How well do first-principles methods describe C14 Laves phase HfMn2?

### Formation energy
| source | value | notes |
|---|---|---|
| r²SCAN+D4 | -0.193 eV/atom | calculated |
| hybrid DFT (HSE06) | 0.003 eV/atom | calculated |
| rVV10 | -0.29 eV/atom | calculated |
| HSEsol | -0.014 eV/atom | calculated |
| PBE0 | -0.01 eV/atom | calculated |
| MS2 | -0.22 eV/atom | calculated |
| DFT (PBEsol) | -0.247 eV/atom | calculated |
| PET-OMat (a learned potential that was trained on PBE), at its own relaxed structure and not DFT's | -0.26 eV/atom | calculated |
| r²SCAN+D3 | -0.207 eV/atom | calculated |
| MACE-MPA-0 (a learned potential that was trained on PBE), at its own relaxed structure and not DFT's | -0.256 eV/atom | calculated |
| optB88-vdW | -0.288 eV/atom | calculated |
| DFT-LDA | -0.245 eV/atom | calculated |
| r²SCAN+rVV10, corrected for spin-orbit coupling | -0.211 eV/atom | calculated |
| DFT (PBE) | -0.239 eV/atom | calculated |
| measured | -61 kJ/mol, or -0.21 eV per atom | formation enthalpy, give or take 0.021, by direct synthesis calorimetry |
| measured | -60.9 kJ/mol, or -0.2104 eV/atom | formation enthalpy, powder, high-temperature direct synthesis calorimetry |

### Lattice constant a
| source | value | notes |
|---|---|---|
| rev-vdW-DF2 | 4.859 Å | calculated |
| PBE0 | 5.407 Å | calculated |
| DFT (PBEsol) | 4.827 Å | calculated |
| MS2 | 4.916 Å | calculated |
| BEEF-vdW | 4.982 Å | calculated |
| DFT-LDA | 4.777 Å | calculated |
| BLYP | 4.981 Å | calculated |
| HSEsol | 5.331 Å | calculated |
| vdW-DF-cx | 4.836 Å | calculated |
| revPBE+D3 | 4.853 Å | calculated |
| PBE+D3 | 4.858 Å | calculated |
| B3LYP | 5.329 Å | calculated |
| DFT (PBE) | 4.894 Å | calculated |
| DFT (r2SCAN) | 4.889 Å | calculated |
| measured | 5.007 Å | MgZn2 type (C14) |

### Lattice constant c
| source | value | notes |
|---|---|---|
| vdW-DF3-opt2 | 8.072 Å | calculated |
| rev-vdW-DF2 | 8.082 Å | calculated |
| DFT (PBE) | 8.153 Å | calculated |
| DFT (r2SCAN) | 8.261 Å | calculated |
| r²SCAN+D3 | 8.21 Å | calculated |
| revPBE+D3 | 8.067 Å | calculated |
| DFT-LDA | 7.959 Å | calculated |
| PBE0 | 8.618 Å | calculated |
| DFT (PBEsol) | 8.021 Å | calculated |
| MS2 | 8.192 Å | calculated |
| optB88-vdW | 8.127 Å | calculated |
| B3LYP | 8.577 Å | calculated |
| BLYP | 8.233 Å | calculated |
| LAK | 8.509 Å | calculated |
| measured | 8.237 Å | MgZn2 type (C14) |
| measured | 8.213 Å | MgZn2 type, X-ray powder diffraction |

### Volume
| source | value | notes |
|---|---|---|
| r²SCAN+D4 | 15.71 Å³/atom | calculated |
| B3LYP | 17.58 Å³/atom | calculated |
| DFT (PBEsol) | 13.49 Å³/atom | calculated |
| vdW-DF3-opt2 | 13.72 Å³/atom | calculated |
| DFT-LDA | 13.11 Å³/atom | calculated |
| revTPSS | 13.74 Å³/atom | calculated |
| DFT (PBE) | 14.11 Å³/atom | calculated |
| BLYP | 14.74 Å³/atom | calculated |
| r²SCAN+D3 | 15.55 Å³/atom | calculated |
| optB86b-vdW | 13.74 Å³/atom | calculated |
| PBE0 | 18.18 Å³/atom | calculated |
| hybrid DFT (HSE06) | 18.2 Å³/atom | calculated |
| PET-OMATPES (a learned potential that was trained on r²SCAN), at its own relaxed structure and not DFT's | 14.16 Å³/atom | calculated |
| DFT (r2SCAN) | 15.84 Å³/atom | calculated |
| measured | 14.79 Å³/atom | diffraction |